HSE06+D3(BJ) gives trigonal Ti$_{3}$S$_{4}$Se$_{2}$ (P3m1) (at the lattice parameters of Hf$_{3}$S$_{4}$Se$_{2}$) a computed band gap of 0.7 eV.

DD-r2SCANH predicts that 2H-ScCuO$_{2}$ (uniaxially strained by +2% along [0001]) has a computed band gap of 4.1 eV. Experiment gives unstrained ScCuO2 (phase not stated) an optical gap of 3.3 eV.

PBE0+SOC predicts that tetragonal silver titanium sulfide Ag$_{4}$TiS$_{4}$ (I$\bar{4}$2m) has a computed band gap of 3.0 eV.

HSE06 gives trigonal intermetallic Li$_{3}$ScBi$_{2}$ (P$\bar{3}$m1) a computed band gap of 0.0 eV.

evGW@r2SCAN predicts that triclinic K$_{4}$NiSb$_{2}$S$_{8}$ (P$\bar{1}$) (at the lattice parameters of K$_{4}$NiP$_{2}$S$_{8}$) has a computed band gap of 3.5 eV.

HSE06 gives tetragonal iron molybdenum germanide FeMo$_{5}$Ge$_{2}$ (P$\bar{4}$m2) a computed band gap of 0.0 eV.

DD-r2SCANH gives monoclinic BaGeAs$_{2}$O$_{8}$ (C2/m) ((001) in-plane biaxial strain of +1%) a computed band gap of 6.9 eV.

GW (G0W0 from HSE06) predicts that Cs2BiOF5 (I4mm) has a computed band gap of 5.8 eV.

DD-r2SCANH predicts that rhombohedral B$_{2}$AsSb (R3m) has a computed band gap of 1.3 eV.

LDA predicts that B1 lead(II) selenide (remark: doubtful: the gap is so narrow that the bands may be crossed or inverted) has a computed band gap of 0.0 eV. In experiments on it, the band gap is 0.26 eV (295 K, optical absorption edge).

HSE06 predicts that tetragonal intermetallic AuPd (I4$_{1}$/amd) (at the lattice parameters of PtPd) has a computed band gap of 0.0 eV.

HSE06+D3(BJ) gives 2H-NbS2 (P63/mmc) (+4.5% shear strain between [1-100] and [0001]) a computed band gap of 0.0 eV. In the lab, unstrained NbS2 (2H, P63/mmc) shows a band gap of 0 eV (a metal, no gap).